First-principles data

formula & space group & system & theory & remark & result & measured \\
\hline
Ge$_2$Y$_2$Te$_5$ & P-3m1, no. 164 & - & GLLB-SC & - & mean electron mass 0.41 electron masses & - \\
Hf$_2$ZrCN$_2$ & P-3m1, no. 164 & - & DFT-PBE & - & energy of formation -1.55 eV per atom & - \\
Bi3SbSe3Te3 & Pm & - & DFT (LDA) & - & energy of formation -0.22 eV per atom & - \\
Co$_4$HfZrV$_4$ & Cmmm, no. 65 & - & DFT-PBEsol & - & volume 14.2 Å³ per atom & - \\
Zr$_5$Nb & Pmm2, no. 25 & - & DFT-PBEsol & - & energy of formation 0.06 eV per atom & - \\
GaAs (gallium arsenide) & - & +1.5% biaxial strain in the (001) plane & Tersoff (force field) & without LO-TO splitting & top optical phonon 342 cm⁻¹ & unstrained GaAs (F-43m): highest zone-centre phonon 267.5 cm⁻¹ (zone-centre TO phonon) \\
rhombohedral perovskite potassium niobate & - & +1% biaxial strain in the (0001) plane & DFT-PBE & - & calculated smallest direct gap 3.577 eV & - \\
Ga$_6$AlSb$_3$As$_4$ & R3m, no. 160 & - & PET-OMat-S (machine-learned potential) & - & energy of formation -0.24 eV per atom & - \\
MgSnO$_2$ & Imma, no. 74 & - & DFT-HSE06 & - & calculated smallest direct gap 2.939 eV & - \\
Bi$_2$Te$_2$S & R3m, no. 160 & - & HSE06@PBE & - & calculated band gap 0.97 eV & Bi2Te2S (R-3m): band gap 0.22 eV (polycrystal, from the Seebeck coefficient against temperature) \\
perovskite-type rubidium niobate & Amm2, no. 38 & - & DFT (LDA) & - & volume 12.9 Å³ per atom & volume 13.63 Å³/atom (300 K, diffraction) \\
TaWMo$_2$Se$_8$ & P3m1, no. 156 & - & GFN1-xTB (tight binding) & doubtful: it relaxed to a cell whose proportions differ from the given one's by over 8% & volume 19.3 Å³ per atom & - \\
In$_2$Te$_5$ (diindium pentatelluride) & I4/m, no. 87 & +2.25% uniaxial strain along [001] & PBEsol0 & - & calculated band gap 1.79 eV & - \\
Fe$_2$Co$_3$Ni$_3$ & P4mm, no. 99 & - & EAM (force field) & - & volume 11.2 Å³ per atom & - \\
MgZn$_5$O$_6$ & P3m1, no. 156 & -2% uniaxial strain along [1-100] & DFT-r2SCAN & - & calculated band gap 1.45 eV & - \\
WVS4 & P-3m1 & - & optB86b-vdW & - & density of states within about 0.4 eV of the Fermi level 0.302 states/eV per atom; spin polarisation near the Fermi level -14.51 %; largest spin moment on one atom 0.648 μB & - \\
Ge$_2$HfSnO$_6$ & I4mm, no. 107 & at 6 GPa & DFT-PBEsol & - & hole mass (harmonic mean over directions) 0.928 m_e & - \\
In$_2$CuSn & C2/m, no. 12 & at 0.5 GPa & DFT-PBEsol & - & longest distance from Cu to its first shell of neighbours 2.699 Å; change in volume -0.809 % & - \\
Ruddlesden-Popper Sr2SnO4 & I4/mmm & +2% biaxial strain in the (001) plane & HSE06@PBE & - & calculated smallest direct gap 4.657 eV & unstrained Sr2SnO4 (Cmce): optical gap 4.6 eV (roughly, at an unstated temperature, by optical absorption) \\
Cs$_2$TiF$_6$ (cesium hexafluorotitanate) & P-3m1, no. 164 & on the lattice of Tl2TiF6 & GW (G₀W₀@PBE) & - & calculated band gap 8.71 eV & - \\
Pt$_4$SiPb$_3$ & Pm, no. 6 & - & PET-MAD-S 1.6 (machine-learned potential) & doubtful: it relaxed to a cell whose proportions differ from the given one's by over 8% & shear modulus (Hill average) 23.29 GPa; Young's modulus (Hill average) 63.27 GPa; Poisson's ratio (Hill average) 0.358; longitudinal speed of sound in a polycrystal 2.717 km/s; transverse speed of sound in a polycrystal 1.276 km/s; elastic Debye temperature 155.6 K & - \\
MnFe$_2$Ni$_9$ & P-3m1, no. 164 & - & DFT-PBEsol & - & net moment 1.18 μB per atom & - \\
SnBiSbTe$_4$ & - & two-dimensional crystal, +1.5% biaxial strain in its plane & PET-OMAD-S (machine-learned potential) & without LO-TO splitting & top optical phonon 154 cm⁻¹ & - \\
MgSnS$_2$ & - & two-dimensional crystal, +4% uniaxial strain along a shortest lattice vector, other dimensions held & HSE06@PBE & - & calculated smallest direct gap 2.328 eV & - \\
β-quartz silica & - & +3% biaxial strain in the (0001) plane & rigid-ion Morse (force field) & - & volume 14.2 Å³ per atom & unstrained SiO2 (P6222): volume 13.23 Å³/atom (diffraction) \\
Cs$_2$AuCuO$_2$ & C2/m, no. 12 & - & DFT-PBE & - & energy of formation -0.90 eV per atom & - \\
Li$_2$TaNbO$_6$ & Pmm2, no. 25 & - & SevenNet-l3i5 (machine-learned potential) & - & shear modulus (Hill average) 56.83 GPa; Young's modulus (Hill average) 146.7 GPa & - \\
Ba$_3$SrTe$_4$ & Pm-3m, no. 221 & - & DFT-PBEsol & - & volume 40.5 Å³ per atom & - \\
ScGa$_3$B$_4$O$_{12}$ & R32, no. 155 & - & MACE-MPA-0 (machine-learned potential) & - & bulk modulus 173 GPa & - \\
MgZn$_2$O$_3$ & P3m1, no. 156 & at 4 GPa & HSE06@PBE & - & calculated smallest direct gap 3.138 eV & MgZn2O3 (alloy, P63mc): band gap 3.99 eV (film, optical transmission) \\
AlN (aluminum nitride) & - & - & DFT-HSE06 & - & calculated smallest direct gap 5.380 eV & band gap 6.1 eV (wurtzite, 0 K) \\
YScInN$_3$ & P3m1, no. 156 & -0.8% biaxial strain in the (11-20) plane & DFT-PBEsol & - & volume 12.5 Å³ per atom & - \\